Simulation summary

r2SCAN gives K2TeI4 in P4/mmm a magnetic moment of 0.0 μB/atom.
G0W0 with spin-orbit coupling gives In2SiF6 in C2/m a calculated E_gap of 5.6 eV.
PBEsol predicts that BaAu in Cmcm has a line resistivity at 8 nm linewidth and 300 K (square cross-section) of 25.1 μΩ·cm.
r2SCAN predicts that HfZnAl2 in P3121 has an intrinsic resistivity at 300 K of 8 μΩ·cm.
r2SCAN gives columbite-type ZnV2O6 a mean linear thermal expansion coefficient at 300 K within the full quasi-harmonic approximation (r2SCAN) of 10.3 ×10⁻⁶ K⁻¹, a fraction of the positive contribution to thermal expansion canceled by modes with negative Grüneisen parameters at 300 K (r2SCAN) of 0.0 % and an absolute difference between the r2SCAN mean linear thermal expansion coefficient at 300 K and 17 × 10⁻⁶/K of 7.3 ×10⁻⁶ K⁻¹.
HSE06 predicts that MgCdTi2O6 in R3 has a calculated E_gap of 4.9 eV.
optB86b-vdW predicts that Mg5Sb2Te2 in R-3m has a volume per atom of 26 Å3/atom.
r2SCAN predicts that CsSb2F7 in C2 has a volume per atom of 19 Å3/atom. As measured, CsSb2F7 (C2/c) has a volume of 18.57 Å³/atom (diffraction).
r2SCAN gives Sr3Ga2N4 in Pnna (remark: without LO-TO splitting) a top zone-centre optical mode of 640 cm⁻¹.
r2SCAN, from the optical spectrum predicts that Li4Mg2Pt3Ge3 in P3m1 has a conduction-electron plasma energy of 6.35 eV.
r2SCAN+rVV10 gives ZrCl4 in C2/m (remark: without LO-TO splitting) a top zone-centre optical mode of 385 cm⁻¹.
r2SCAN+rVV10 predicts that Li4SeBr2 in R3m has a heat of formation of -1.5 eV per atom.
HSE06 gives Li3Sc6Pt4Sb7 in R3 a calculated E_gap of 0.1 eV.
r2SCAN predicts that ScOI in P21/c has a volume per atom of 24 Å3/atom.
r2SCAN+rVV10 predicts that Ta2Si3Te in Cmcm has a magnetic moment of 0.0 μB/atom.
r2SCAN predicts that Tl4ZnB4O9 in C2 has a volume per atom of 16 Å3/atom.